Simulation summary

Within MACE-MPA-0+D3(BJ) (machine-learned potential), TiSiC<sub>2</sub> (P3m1) is found to have an atomic volume of 11.6 Å³ per atom. Within r²SCAN+SOC, yttrium mononitride (P6<sub>3</sub>/mmc) is found to have an atomic volume of 17.1 Å³ per atom. When YN (Fm-3m) is measured, the volume is 14.50 Å³/atom (diffraction). Mg2AsBr (R3m) was studied in SevenNet-0+D3(BJ) (machine-learned potential), where its atomic volume equals 28.0 Å³ per atom. HfTi<sub>3</sub>CAs<sub>3</sub> (R3m) was studied in PET-MAD-S 1.6 (machine-learned potential), where its atomic volume equals 15.8 Å³ per atom. Within PBEsol, Al<sub>6</sub>CuNi<sub>4</sub>Pt (Pm) (+0.5% strain applied along the [010] axis) is found to have an atomic volume of 12.4 Å³ per atom. Within PET-OMat-S (machine-learned potential), AuNiMn<sub>2</sub>Sb<sub>2</sub> (R3m) (at p = 6 GPa) is found to have an atomic volume of 18.5 Å³ per atom. IrO2 (P42/mnm) was studied in vdW-DF-cx, where its atomic volume equals 10.6 Å³ per atom. When it is measured, the volume is 10.68 Å³/atom (diffraction). ordered W<sub>0.6</sub>Mo<sub>0.4</sub>C (Cm) ((100) plane strained biaxially by -1.5%) was studied in PBEsol, where its atomic volume equals 10.0 Å³ per atom. Rh<sub>3</sub>EuGe<sub>7</sub> (R-3c) was studied in PBE+U, where its atomic volume equals 17.6 Å³ per atom. Al<sub>4</sub>TaTi (Amm2) was studied in PBE, where its atomic volume equals 16.3 Å³ per atom. Within PBEsol, CuPt-ordered InAs<sub>0.5</sub>Sb<sub>0.5</sub> is found to have an atomic volume of 31.4 Å³ per atom. Within PBEsol, AlB2P2As (P3m1) (+1% biaxial strain in the (10-10) plane) is found to have an atomic volume of 14.7 Å³ per atom. silicon dioxide (I4/mmm) (at p = 12 GPa) was studied in SevenNet-0 (machine-learned potential), where its atomic volume equals 16.4 Å³ per atom. Experiment gives SiO2 (P3121) at ambient pressure a volume of 12.58 Å³/atom (diffraction). ordered Na<sub>0.8</sub>Li<sub>0.2</sub>F (I4/mmm) was studied in PBE, where its atomic volume equals 12.2 Å³ per atom. Within PET-OMAD-S (machine-learned potential), ordered Al<sub>0.25</sub>Ga<sub>0.75</sub>Sb (Cm) is found to have an atomic volume of 28.7 Å³ per atom. ZnAg<sub>3</sub> (Pm-3m) was studied in AM05, where its atomic volume equals 15.9 Å³ per atom. Within PET-OMat-S (machine-learned potential), simple cubic germanium (Pm-3m) is found to have an atomic volume of 19.7 Å³ per atom. In the lab, Ge (Fd-3m) shows a volume of 22.63 Å³/atom (298 K, diffraction). Within AM05, NiPd (P-6m2) is found to have an atomic volume of 12.7 Å³ per atom. Within MACE-MPA-0 (machine-learned potential), GaCu<sub>2</sub>ScO<sub>4</sub> (P2/m) is found to have an atomic volume of 12.3 Å³ per atom. GaInPSb (Pmm2) was studied in PBEsol, where its atomic volume equals 26.8 Å³ per atom. MoTa (Cmmm) was studied in MACE-MPA-0 (machine-learned potential), where its atomic volume equals 16.8 Å³ per atom. Within MACE-MPA-0 (machine-learned potential), SnPbBa<sub>2</sub>O<sub>6</sub> (Fm-3m) (at p = 6 GPa) is found to have an atomic volume of 14.9 Å³ per atom. Within rev-vdW-DF2, ordered GeS<sub>0.5</sub>Se<sub>0.5</sub> (Amm2) is found to have an atomic volume of 21.5 Å³ per atom. Within PBEsol, ordered NbAs<sub>0.5</sub>P<sub>0.5</sub> (Pc) is found to have an atomic volume of 16.3 Å³ per atom.